Calculated properties

- Au5NiSb (space group P4/mmm), using the Au5NiAs cell parameters: PET-OMat-S (machine-learned potential) G_Hill 27.79 GPa, isotropic Young's modulus in the Voigt–Reuss–Hill (VRH) scheme 78.21 GPa, single-crystal elastic constant C11 172.1 GPa, single-crystal elastic constant C12 110.7 GPa, single-crystal elastic constant C13 132.2 GPa, single-crystal elastic constant C33 182.0 GPa
- SrSO (space group Imm2): HSE06 hybrid DFT mean atomic volume 21.2 A^3/atom
- MnNi5Ga4 (space group P4/mmm), at a pressure of 10 GPa: AM05 near-Fermi-level density of states (DOS, window half-width ≈ 0.2 eV) 0.515 states/eV per atom, degree of spin polarisation around EF -10.49 %, largest local magnetic moment (spin contribution) 3.367 Bohr magnetons
- Na3LaCl6 (space group R3): PET-OMat-S (machine-learned potential) lowest zone-centre optic mode frequency (negative when imaginary) 68.94 1/cm
- YSc2Pd3 (space group P4/mmm), at a pressure of 10 GPa: HSE06 hybrid DFT near-Fermi-level density of states (DOS, window half-width ≈ 0.2 eV) 0.465 states/eV per atom
- Rb4ZrTiP4 (space group I222): GGA-PBEsol formation energy per atom -0.64 eV/atom
- CsAsCl6 (space group F-43m), using the CsVCl6 cell parameters: HSE06 hybrid DFT me* 0.83 m_e
- CuAl3As2S2 (space group P-4m2): DFT-LDA formation energy per atom -0.67 eV/atom
- Ca4Ir2Rh2AlGa (space group C2): GGA-PBEsol formation energy per atom -0.56 eV/atom
- K3Ag2AuAs2 (space group P21/m): GGA-PBEsol formation energy per atom -0.37 eV/atom
- IAtCl2 (space group P-1): HISS+SOC calculated lowest direct band-gap energy E_dir 1.626 eV, harmonic average of the effective mass of holes over crystal directions 1.490 m_e
- In2Al2NAs3 (space group Pmm2), +1% uniaxial strain along [001]: GGA-PBEsol near-Fermi-level density of states (DOS, window half-width ≈ 0.2 eV) 0.036 states/eV per atom, elastic strain energy 0.352 meV atom⁻¹, uniaxial stress (tension positive) 0.531 GPa
- Mn4Rh4Ir3PtSi4 (space group P-43m): GGA-PBEsol density 11.95 g/cm3, average nearest-neighbour interatomic distance 2.565 Å, length of lattice vector a 5.950 Å, avg. NN distance at the Pt site (8 neighbors) 2.587 Å
- TaNbN2 (space group Imm2): r2SCAN meta-GGA formation energy per atom -1.37 eV/atom
- CaCuCl4 (space group I4/mcm): GGA-PBEsol degree of spin polarisation around EF -7.93 %, largest local magnetic moment (spin contribution) 0.419 Bohr magnetons
- NbCu6Al5 (space group Cmmm): SG4 mean atomic volume 13.4 A^3/atom
- ZrCdAl2 (space group P4/mmm): HSE06 hybrid DFT mean atomic volume 18.4 A^3/atom
- BSe (boron monoselenide) (space group R3m): rev-vdW-DF2 single-crystal elastic constant C33 34.91 GPa, single-crystal elastic constant C44 9.97 GPa, ν (Hill average) 0.201
- Pb3Ti2SnO9 (space group Cm), -4.5% uniaxial strain along [001]: AM05 me* 1.33 m_e
- SiO2 (space group P6322), -2.4% uniaxial strain along [11-20], other dimensions held: r2SCAN meta-GGA calculated lowest direct band-gap energy E_dir 6.271 eV [experiment: unstrained SiO2 (P42/mnm): optical gap 8.75 eV (single crystal, 290 K, optical absorption threshold)]
- Sb8S9 (space group R-3m), -0.8% [1-100] uniaxial strain: optPBE-vdW mean atomic volume 26.4 A^3/atom
- α-bismuth oxide, +1% [100] uniaxial strain: GGA-PBEsol harmonic average of the effective mass of holes over crystal directions 1.237 m_e, elastic strain energy 0.273 meV atom⁻¹, uniaxial stress (tension positive) 0.590 GPa
- Y3ZrAs4 (space group Cmmm): optB86b-vdW mean atomic volume 23.0 A^3/atom
- La3Zr3Pd8 (space group R3), on the lattice of La3Y3Pd8: rVV10+SOC calculated band gap Eg 0.00 eV